| Formula | Space group | System | Theory | Remark | Result | lab value |
|---|---|---|---|---|---|---|
| bcc iron (111) | Im-3m | 4.8 Å thick film | optB88-vdW | - | net spin moment 2.5 μB per atom | - |
| MoSSe | P3m1 | - | SCAN | doubtful: it includes the strain energy of another functional's geometry | enthalpy of formation -0.8 eV/atom | - |
| LaFeSi (100) | P4/nmm | 10.1 Å thick film | vdW-DF-C09 | - | work function 2.9 eV | LaFeSi (P4/nmm): work function = 3.2 eV (powder) |
| AgLiCl2 (10-10) | R-3m | 8.6 Å thick film | LDA (VWN) | - | computed direct band gap 1.796 eV | - |
| Na5LiC6 (010) | Imm2 | 12.1 Å thick film | r2SCAN+D3(BJ)-ATM | - | EA 1.2 eV | - |
| ZnBi2Se4 | R-3m | - | LDA+U | doubtful: the gap is so narrow that the bands may be crossed or inverted | computed bandgap 0.1 eV | - |
| HfZrO4 | Pmmn | (010) surface, 5.4 Å film | GGA-PBEsol | - | surface energy σ 1.8 J m⁻² | - |
| CoNi2Si6 | Immm | (100) surface, 3.8 Å film | r²SCAN | doubtful: it includes the strain energy of another functional's geometry | surface energy σ 1.6 J m⁻² | - |
| SnGeSi6O16 | C2/m | - | GGA-PBE | - | mean separation ⟨d⟩ between germanium and its 6 closest neighbors 1.908 Å; mean separation ⟨d⟩ between tin and its 6 closest neighbors 2.016 Å | - |
| In2PAs (110) | I-42d | 6.3 Å thick film | GGA-PBEsol | - | ionization potential 5.1 eV | - |
| AlGa2B3N6 (010) | Cm | 8.6 Å thick film | SCAN | doubtful: the cells may differ in a second way, such as a distortion that only some of them made, so their differences needn't come from the stated change | computed direct band gap 2.672 eV | - |
| MoSeTe | - | 2D form | LDA | doubtful | ionization potential 5.2 eV | - |
| Pb3CdSeSTe2 | P1 | - | PET-OMAD-S (machine-learned potential) | - | bulk modulus B 48 GPa | - |
| Na2ClF | P4/mmm | - | GGA-PBEsol | - | average volume per atom 18 Å³/atom | - |
| TaVC2 | R-3m | - | GGA-PBEsol | - | enthalpy of formation -0.6 eV/atom | - |
| rock-salt KCl | Fm-3m | (001) surface, 12.5 Å film | LDA | - | EA 1.4 eV | KCl (Fm-3m): electron affinity = 0.4 eV |